Calculated properties

Q: What does PBEsol give for rhombohedral zinc silicon nitride (No. 160) (under biaxial strain of -1.5% in the (10-10) plane)?
A: The lattice parameter c is 15.24 Å, the volumetric mass density is 4.911 g cm⁻³, the ⟨d_NN⟩ is 1.771 Å, the shortest N nearest-neighbour distance is 1.652 Å, the longest center-to-vertex distance in the N coordination polyhedron is 2.053 Å and the ε_⊥ (normal to the (10-10) plane) is 1.134 %.

Q: What does GFN1-xTB (tight binding) give for 15R-carborundum (No. 160) (under biaxial strain of +1% in the (0001) plane)?
A: The hole effective mass m_h* harmonically averaged over directions is 0.878 m₀, the strain energy is 3.407 meV/atom and the average in-plane stress (tensile positive) is 4.754 GPa.
In the lab, unstrained SiC (phase not stated) shows a hole mass of 1 m_e.

Q: What does PBE give for rhombohedral PbCdSeTe (No. 160) (under biaxial strain of -0.5% in the (0001) plane)?
A: The strain energy is 0.357 meV/atom and the average in-plane stress (tensile positive) is -0.344 GPa.

Task: estimate the PBEsol result for trigonal ordered Sn0.125Ge0.75Si0.125 (No. 156) (+3% strain applied along the [0001] axis).
Answer: volume 24.3 Å³ per atom

Q: What does PBE give for tetragonal tantalum vanadium sulfide (TaVS5) (No. 107) (under an applied pressure of 3 GPa)?
A: The near-Fermi-level density of states (DOS, window half-width ≈ 0.2 eV) is 0.537 states/eV per atom.

Q: What does PBE give for orthorhombic ordered Zr0.5Ti0.5Si2 (No. 38) (-1% strain applied along the [010] axis)?
A: The calculated VBM–CBM gap is 0.00 eV.

Q: What does PBEsol give for willemite-II trisilicon tetranitride (under biaxial strain of -2% in the (001) plane)?
A: The lowest optical phonon frequency at Γ (imaginary shown as negative) is 266.7 cm⁻¹, the direction-averaged optical dielectric constant is 4.723, the n_avg (long-wavelength limit, mean over directions) is 2.173 and the birefringence (n_e − n_o) is 0.014.
When unstrained Si3N4 (amorphous) is measured, the electronic permittivity is 4.2 and the refractive index is 2.02 (at 633 nm).

Q: What does PBEsol give for orthorhombic hafnium nickel silicide (HfNiSi2) (No. 31) (under biaxial strain of +0.5% in the (001) plane)?
A: The volume is 13.9 Å³ per atom.

Q: What does PBEsol give for trigonal aluminum scandium nitride (Al2ScN3) (No. 156) (+4.5% strain applied along the [1-100] axis)?
A: The cell parameter a is 3.339 Å, the lattice parameter c is 15.08 Å, the volumetric mass density is 3.300 g cm⁻³, the ⟨d_NN⟩ is 1.924 Å, the shortest N nearest-neighbour distance is 1.885 Å and the longest center-to-vertex distance in the N coordination polyhedron is 2.148 Å.

Task: estimate the HSE06 result for a sheet of ScInS3.
Answer: calculated VBM–CBM gap 2.10 eV

Q: What does PET-OMAD-S (machine-learned potential) give for rhombohedral InLiH2F2 (No. 160) (under an applied pressure of 6 GPa)?
A: The volume is 9.9 Å³ per atom.

Task: estimate the PBEsol result for ZrN (Fm-3m) (on the lattice of TiN).
Answer: bulk modulus 674 GPa
Experimentally, unstrained ZrN (cubic rocksalt, Fm-3m) has a bulk modulus of 249 GPa.

Q: What does HSE06@PBE give for gallium monoarsenide (under biaxial strain of +1% in the (110) plane)?
A: The calculated VBM–CBM gap is 1.05 eV.
Experiment gives unstrained GaAs (zincblende, F-43m) a band gap of 1.42 eV (297 K, earlier measurement quoted from literature).

Task: estimate the PBE result for orthorhombic Co-Fe compound CoFe (No. 38) (-1.5% strain along [001], no Poisson relaxation).
Answer: magnetization M 2.17 μB per atom
Experimentally, unstrained CoFe (CsCl type (B2), Pm-3m) has a saturation moment per atom of 2.35 μB (atomically ordered).

Q: What does PBE+D3(BJ) give for trigonal WSnS3Se (No. 156) (under biaxial strain of +1% in the (0001) plane)?
A: The ε_⊥ (normal to the (0001) plane) is -0.692 %.

Task: estimate the PBE+D3(BJ) result for trigonal Pt3SSe5 (No. 156) (under biaxial strain of +1% in the (0001) plane).
Answer: cell parameter a 3.779 Å, lattice parameter c 14.11 Å, volumetric mass density 9.633 g cm⁻³, ⟨d_NN⟩ 2.511 Å, shortest Se nearest-neighbour distance 2.517 Å and longest center-to-vertex distance in the Se coordination polyhedron 2.528 Å

Q: What does r2SCAN give for trigonal indium vanadium oxide (In4V2O7) (No. 164)?
A: The heat of formation is -1.82 eV/atom.

Task: estimate the PBEsol result for half-Heusler MnPtSn (F-43m) (at 6 GPa) (remark: without LO-TO splitting).
Answer: top zone-centre optical mode 199 cm⁻¹

Task: estimate the MACE-MPA-0 (machine-learned potential) result for trigonal GaInAsBi (No. 156) (with the lattice vectors of GaInAsSb) (remark: without LO-TO splitting).
Answer: top zone-centre optical mode 232 cm⁻¹

Q: What does PBE+D3(BJ) give for monoclinic ZrSSe (No. 12) (+1.5% strain applied along the [010] axis) (remark: without LO-TO splitting)?
A: The top zone-centre optical mode is 307 cm⁻¹.

Q: What does PBE give for PtPb (P63/mmc) (+1% biaxial strain in the (10-10) plane, other dimensions held)?
A: The near-Fermi-level density of states (DOS, window half-width ≈ 0.2 eV) is 0.533 states/eV per atom, the mean carrier speed at the Fermi energy is 7.309 10⁵ m/s, the strain energy is 2.942 meV/atom and the average in-plane stress (tensile positive) is 2.031 GPa.

Task: estimate the AM05+U result for Co2SiO4 (Fd-3m) (+3% biaxial strain in the (001) plane).
Answer: spin polarisation in the vicinity of the Fermi level -99.99 % and max. atomic spin moment m_s 2.697 Bohr magnetons
Measurements on unstrained Co2SiO4 (Pnma) find an ordered moment of 3.35 μB (single crystal, for Co, 2.5 K, Co2 (4c) site, neutron diffraction).

Q: What does PBE give for monoclinic ordered Zr0.25Hf0.75Si (No. 6) (under biaxial strain of +1.2% in the (001) plane)?
A: The near-Fermi-level density of states (DOS, window half-width ≈ 0.2 eV) is 0.233 states/eV per atom, the strain energy is 4.140 meV/atom and the average in-plane stress (tensile positive) is 3.177 GPa.

Task: estimate the SevenNet-l3i5 (machine-learned potential) result for trigonal indium gallium aluminum nitride (InGaAlN3) (No. 156).
Answer: heat of formation -0.55 eV/atom